First-principles data

cubic CdMg$_2$Ni [Fm-3m], in the Mg$_2$NiCu lattice
functional: MACE-MPA-0 (machine-learned potential)
bulk modulus: 126 GPa

D0a NbNi$_3$
functional: SevenNet-l3i5 (machine-learned potential)
bulk modulus: 199 GPa

orthorhombic CoGa$_2$Sc$_2$ [Amm2]
functional: MACE-MPA-0 (machine-learned potential)
bulk modulus: 82 GPa

monoclinic F$_2$HK [C2/m], in the TlHF$_2$ lattice
functional: DFT-PBEsol
bulk modulus: 11 GPa
observed: unstrained F2HK (I4/mcm): bulk modulus 25.1 GPa (powder)